ramsdellite MnO2 (Pnma) was studied in revTPSS, where its direction-averaged hole mass m_h (harmonic mean) equals 1.919 m0 and its max. atomic spin moment m_s equals 2.669 μ_B. Experimentally, MnO2 (rutile, P42/mnm) has an ordered moment of 2.34 μB (for Mn, neutron scattering).